Sn₅S₆Te₄ (P3m1), +1.6% biaxial strain in the (0001) plane
functional: r2SCAN+rVV10
mean density of states in a window of roughly ±0.4 eV centred on EF: 0.210 states/eV per atom

LaCoInGaBi (P-1), Pmmm order
functional: HSE06
mean density of states in a window of roughly ±0.4 eV centred on EF: 0.409 states/eV per atom

uranium diantimonide (USb₂) (P4/nmm), +0.5% uniaxial strain along [100]
functional: PBEsol
mean density of states in a window of roughly ±0.4 eV centred on EF: 2.153 states/eV per atom
highest spin moment of any atom: 1.817 Bohr magnetons
total energy per atom referenced to zero strain: 0.095 meV/atom
uniaxial tensile stress (negative in compression): 0.239 GPa
measured: unstrained USb2 (P4/nmm): ordered moment 1.88 μB (for U)

Sr₂Au₁₀AlGa (P-4m2), -1% uniaxial strain along [001]
functional: PBEsol
mean density of states in a window of roughly ±0.4 eV centred on EF: 0.344 states/eV per atom
uniaxial tensile stress (negative in compression): -1.582 GPa

FeZn13 (C2/m), -1.2% biaxial strain in the (001) plane
functional: HSE06
mean density of states in a window of roughly ±0.4 eV centred on EF: 0.208 states/eV per atom

MgLaPtIn₃ (Pmma), -1.5% biaxial strain in the (001) plane
functional: PBEsol
mean density of states in a window of roughly ±0.4 eV centred on EF: 0.361 states/eV per atom
total energy per atom referenced to zero strain: 5.299 meV/atom
mean biaxial stress (tension positive): -2.559 GPa

Sn₅SiGe₆ (P3m1), -3% biaxial strain in the (0001) plane, other dimensions held
functional: HSE06
mean density of states in a window of roughly ±0.4 eV centred on EF: 0.030 states/eV per atom

Cr3PtAu4 (P2/m), -1.2% uniaxial strain along [100]
functional: r2SCAN
mean density of states in a window of roughly ±0.4 eV centred on EF: 0.523 states/eV per atom
highest spin moment of any atom: 3.814 Bohr magnetons
total energy per atom referenced to zero strain: 1.988 meV/atom
uniaxial tensile stress (negative in compression): -2.777 GPa

Pd₈Mn (I4/mmm), spins alternating (101) planes
functional: r2SCAN
mean density of states in a window of roughly ±0.4 eV centred on EF: 1.118 states/eV per atom
highest spin moment of any atom: 4.124 Bohr magnetons

TiWCo5IrAl4 (Pmmm)
functional: PBEsol
mean density of states in a window of roughly ±0.4 eV centred on EF: 0.636 states/eV per atom
DOS spin polarization near EF: 3.60 %
highest spin moment of any atom: 0.792 Bohr magnetons

AuSnBi (P-43m)
functional: PBEsol
remark: doubtful
mean density of states in a window of roughly ±0.4 eV centred on EF: 0.495 states/eV per atom

C₁₈H₁₂AgS₁₂ (P-1)
functional: r2SCAN+D3(BJ)
mean density of states in a window of roughly ±0.4 eV centred on EF: 0.132 states/eV per atom